Task: estimate the GW (G0W0 from PBE) result for rock-salt SrO (Fm-3m).
Answer: theoretical smallest direct gap 5.068 eV
When it is measured, the smallest direct gap is 5.79 eV (NaCl type, single crystal, 2 K, direct gap at X point).

Task: estimate the DFT-LDA result for fcc gold.
Answer: density of states within about 0.2 eV of the Fermi level 0.280 states/eV per atom, mean Fermi velocity 13.47 10⁵ m/s, shear modulus (Hill average) 25.18 GPa, Young's modulus (Hill average) 72.44 GPa, elastic constant C11 214.2 GPa and elastic constant C12 186.8 GPa
Measurements on Au (Fm-3m) find a shear modulus of 27.6 GPa, a Young's modulus of 79 GPa (fcc), a C11 of 186 GPa (fcc) and a C12 of 159 GPa (fcc).

Task: estimate the TPSS result for Al3NAs2 (P3m1) (remark: doubtful: it includes the strain energy of another functional's geometry).
Answer: formation energy -0.42 eV/atom

Task: estimate the GGA-PBE result for triclinic Tb$_{2}$Mn$_{14}$Ga$_{3}$C$_{2}$ (terbium manganese gallium carbide) (No. 2).
Answer: volume 13.1 Å³/atom

Q: What does r2SCAN meta-GGA give for monoclinic SrNb$_{2}$C$_{2}$ (strontium niobium carbide) (No. 10) ((001)-plane biaxial strain: -1%)?
A: The longest distance from Sr to its first shell of neighbours is 3.747 Å and the strain normal to the (001) plane is 0.620 %.

Q: What does PW91 give for a sheet of GeSb$_{2}$S$_{4}$ (in the unit cell of GeSb$_{2}$Se$_{4}$)?
A: The theoretical band gap is 0.00 eV.

Q: What does PET-OMAD-S+D3(BJ) (machine-learned potential) give for triclinic KLi$_{4}$NbO$_{5}$ (potassium lithium niobium oxide) (No. 2) ((001)-plane biaxial strain: +1.5%)?
A: The energy relative to the unstrained cell is 2.976 meV/atom and the mean in-plane stress, positive in tension is 3.032 GPa.

Task: estimate the GGA-PBEsol result for orthorhombic CHf$_{2}$O$_{6}$ (No. 21).
Answer: theoretical smallest direct gap 4.591 eV

Task: estimate the GGA-PBEsol result for monoclinic Al$_{6}$N$_{5}$P (No. 8) (in the unit cell of Ga$_{6}$N$_{5}$P) (remark: doubtful: the gap is so narrow that the bands may be inverted).
Answer: hole mass (harmonic mean over directions) 0.389 m_e

Task: estimate the DFT-LDA result for rock-salt SnAs (Fm-3m).
Answer: volume 22.7 Å³/atom

Task: estimate the r2SCAN meta-GGA result for cubic ordered AlP$_{0.25}$As$_{0.75}$ (No. 215).
Answer: volume 22.3 Å³/atom

Q: What does GFN1-xTB (tight binding) give for h-boron nitride (No. 194) (uniaxial strain ε = +1.6% along [11-20])?
A: The mean electron effective mass is 0.72 m_e.

Q: What does GGA-PBE give for hexagonal ordered Sn$_{0.5}$Si$_{0.5}$C (No. 186) (uniaxial strain ε = -0.5% along [0001])?
A: The static dielectric constant is 12.2.

Q: What does GGA-PBEsol give for Ti2TaVS8 (Cmm2) (+1% biaxial strain in the (100) plane)?
A: The longest distance from V to its first shell of neighbours is 2.459 Å and the strain normal to the (100) plane is -0.311 %.

Task: estimate the PET-MAD-S 1.6 (machine-learned potential) result for orthorhombic intermetallic AuBi$_{4}$ (No. 68).
Answer: volume 29.9 Å³/atom

Task: estimate the HSE06@PBE result for orthorhombic MgZn$_{2}$HgSe$_{4}$ (magnesium zinc mercury selenide) (No. 25) ((001)-plane biaxial strain: -0.5%).
Answer: theoretical band gap 1.50 eV